Computed values

Experiment gives In2O3 (Ia-3) a thermal conductivity of 13.1 W/(m K) (300 K). Experiment gives In2O3 (cubic, Ia-3) a thermal conductivity of 13.09 W/(m K) (single crystal, 298 K). PBEsol gives indium oxide in R3m a lowest optical phonon frequency at Γ (imaginary shown as negative) of 90.99 cm-1, a mean phonon thermal conductivity κ_ph at a temperature of 300 K of 5.686 W m⁻¹ K⁻¹, a κ_L perpendicular to c at 300 K of 5.901 W m⁻¹ K⁻¹ and a κ_l,avg (300 K, no isotope scattering) of 5.689 W m⁻¹ K⁻¹.
r²SCAN gives anti-CdCl2-type diyttrium carbide (sheared by +1.5% between the [11-20] and [1-100] axes) a lowest optical phonon frequency at Γ (imaginary shown as negative) of 128.6 cm-1.
B1WC gives zinc titanium nitride in P3m1 a lowest optical phonon frequency at Γ (imaginary shown as negative) of 76.86 cm-1.
PET-OMat-S (machine-learned potential) gives chalcopyrite CuGaS2 in I-42d a lowest optical phonon frequency at Γ (imaginary shown as negative) of 75.89 cm-1.
PBEsol gives ZrAuCu4 in F-43m ((111) biaxial strain, ε_∥ = +1.6%, ε_⊥ = 0) a lowest optical phonon frequency at Γ (imaginary shown as negative) of 96.25 cm-1.
PET-OMat-S (machine-learned potential) predicts that Cd3Hg3S2Se4 in P3m1 has a lowest optical phonon frequency at Γ (imaginary shown as negative) of 17.80 cm-1.
SevenNet-l3i5 (machine-learned potential) gives CSi3 in P3m1 (remark: doubtful: it relaxed to a cell whose proportions differ from the given one's by over 8%) a lowest optical phonon frequency at Γ (imaginary shown as negative) of 14.50 cm-1.
PBEsol gives Ag2HgGeTe4 in I-42m a lowest optical phonon frequency at Γ (imaginary shown as negative) of 23.07 cm-1.
r²SCAN gives Rb4SnP2 in R-3m a lowest optical phonon frequency at Γ (imaginary shown as negative) of -197.8 cm-1.
PET-OMAD-S (machine-learned potential) gives LaPdGa5 in P4/mmm a lowest optical phonon frequency at Γ (imaginary shown as negative) of 55.99 cm-1.
PBEsol gives SrAuSi in P-6m2 a lowest optical phonon frequency at Γ (imaginary shown as negative) of 98.62 cm-1, a ρ_ph(300 K) in the ab plane of 16.98 μΩ cm, a c-axis ρ_e-ph at 300 K of 91.44 μΩ cm, a λ_ep of 0.470 and an electron mean free path λ (300 K) of 6.365 nm.
SevenNet-0 (machine-learned potential) predicts that TaMoC2 in R3m has a lowest optical phonon frequency at Γ (imaginary shown as negative) of 100.5 cm-1.